First-principles data

Q: What does r2SCAN meta-GGA give for zirconium monocarbide (ZrC) (P6$_3$/mmc, #194)?
A: The V/N is 13.8 Å³/atom.
Experiment gives ZrC (Fm-3m) a volume of 12.98 Å³/atom (298 K, diffraction).